DFT results

MgCu2SiS4 (Pmn21), -0.5% biaxial strain in the (001) plane by DFT-HSE06 → a-axis length 7.524 Å, unit cell dimension b 6.432 Å, c-axis length 6.216 Å, mass per unit volume 3.398 g/cm3, average nearest-neighbor distance 2.213 Å, shortest bond length from Mg to its first coordination sphere 2.427 Å; vs observed: MgCu2SiS4 (Pmn21): a = 7.563, b = 6.448, c = 6.179 Å (293 K, diffraction, on the paper's own axes); unstrained MgCu2SiS4 (orthorhombic, Pmn21): density = 3.392 g/cm³ (from X-ray cell)
C₃₂H₃₀O₈S₂ (P1̄), under an applied pressure of 0.5 GPa by HSE06+D3(BJ) (remark: doubtful: the cell isn't fully relaxed) → calculated bandgap 1.25 eV
CuCoRh₄Ru₂ (C222) by DFT-PBEsol → heat of formation 0.12 eV/atom
LiTaO2 (R3m) by DFT (LDA) → heat of formation -2.70 eV/atom
ZnOsMnMo (F4̄3m) by rVV10 → magnetic moment per atom 0.21 μB per atom
WS₂ (P6̄m2), under an applied pressure of 1.5 GPa by GFN1-xTB (tight binding) (remark: doubtful: it relaxed to a cell whose proportions differ from the given one's by over 8%) → mean atomic volume 17.9 Å3/atom; vs observed: WS2 (R3m) at ambient pressure: volume = 17.74 Å³/atom (diffraction)
Ir₂VTiY (I4̄m2), lattice parameters set to YTiNbIr₂ values by HSE03 → DOS within ~0.2 eV of EF 0.561 states/eV per atom
Co₈WNb₂Ta (P3m1) by DFT-r2SCAN → a-axis length 4.695 Å, c-axis length 7.674 Å, mass per unit volume 11.59 g/cm3, average nearest-neighbor distance 2.468 Å
In₂Au₃Pd₃ (Pmmm), -1% [001] uniaxial strain by DFT-PBEsol → reflectance (589 nm) 60.91 %, real part of the complex refractive index at 589 nm 2.366, imaginary part of the refractive index at 589 nm 3.589, real part of the complex refractive index at 193 nm 1.520, imaginary part of the refractive index at 193 nm 1.800
Cd₂Mg₂S₃Se (Pmm2) by DFT-r2SCAN (remark: doubtful) → directionally averaged hole effective mass (harmonic mean) 0.522 m₀
GaScB₂O₆ (R3̄) by DFT-PBEsol → electron effective mass 1.64 m₀
PtSrH₄ (Immm) by revTPSS → heat of formation -0.44 eV/atom
In₃Ru (P4₂/mnm), biaxially strained by +1% in the (110) plane by PBEsol+DMFT → calculated bandgap 0.29 eV
SmIrAl6 (P4/mmm) by DFT-PBEsol (remark: not the ground state) → magnetic moment per atom 0.72 μB per atom
Mg₄CdZn₂STe₆ (Cm) by PET-MAD-S 1.6 (machine-learned potential) → bulk modulus 40 GPa
V₂CO (P6₃/mmc) by DFT-r2SCAN → a-axis length 2.939 Å, c-axis length 9.766 Å, mass per unit volume 5.904 g/cm3, average nearest-neighbor distance 2.042 Å, shortest bond length from V to its first coordination sphere 1.988 Å, first-shell V bond distance (max.) 2.203 Å
beta-Cr₂N, +3% [11̄00] uniaxial strain by vdW-DF-cx → calculated bandgap 0.00 eV; vs observed: unstrained Cr2N (P-31m): band gap = 0 eV (metallic, no gap)
Sn₂Pt (I4/mcm) by BEEF-vdW → calculated bandgap 0.00 eV
B₂PN (I4̄2d) by PET-MAD-S 1.6 (machine-learned potential) → mean atomic volume 8.6 Å3/atom
BeNa₂GeP₂ (P3m1) by DFT-HSE06 → mean atomic volume 19.6 Å3/atom
Co₅Zr (F4̄3m) by LDA (VWN) → DOS within ~0.2 eV of EF 1.421 states/eV per atom, spin polarisation in the vicinity of the Fermi level -67.51 %, maximum local spin moment 1.654 Bohr magnetons
NiPdPtFe₅ (Amm2), +1% (001) biaxial strain, out-of-plane dimension fixed by DFT-PBEsol → DOS within ~0.2 eV of EF 0.889 states/eV per atom, spin polarisation in the vicinity of the Fermi level -53.43 %, maximum local spin moment 2.702 Bohr magnetons, total energy per atom referenced to zero strain 2.930 meV atom⁻¹, mean in-plane stress σ∥ (positive = tensile) 4.065 GPa
CH2N4 (P1) by HSE06+D3 → calculated direct band gap 7.134 eV, directionally averaged hole effective mass (harmonic mean) 4.476 m₀
Sn₃CoMn₂ (Cmmm) by TASK → calculated bandgap 0.00 eV
GaLiSe₂ (Ibam) by PET-OMat-S+D3(BJ) (machine-learned potential) → lowest optical-branch frequency at the BZ center (negative for an imaginary mode) 84.57 cm-1
Ti₂W₃Si₂C₇ (R3m), under an applied pressure of 3 GPa by DFT-PBEsol → mean atomic volume 11.9 Å3/atom
Mg6FeS6O2 (I4/mmm) by r²SCAN+rVV10 → maximum local spin moment 2.074 Bohr magnetons
PtCo2 (Fd-3m), spins up-up-down-down by vdW-DF2 → magnetic moment per atom 0.00 μB per atom
Ti₂CuSb₃ (P4̄m2), lattice parameters set to CuTa₂Sb₃ values by DFT-r2SCAN → average nearest-neighbor distance 2.763 Å, average distance from the Ti site to its 9 nearest neighbors 2.874 Å
Ru₄VSc₃ (R3̄m), biaxially strained by +1.5% in the (0001) plane by rSCAN → calculated bandgap 0.00 eV
Co₄FeMn₃ (Pmmm) by MEAM (force field) → bulk modulus 186 GPa
Au₇PtPd (P3̄1m) by PET-OMat-S (machine-learned potential) → G_Hill 19.24 GPa, VRH-averaged elastic modulus E 55.34 GPa, elastic stiffness coefficient c11 181.5 GPa, elastic stiffness coefficient c12 134.6 GPa, elastic stiffness coefficient c13 131.6 GPa, elastic stiffness coefficient c33 189.0 GPa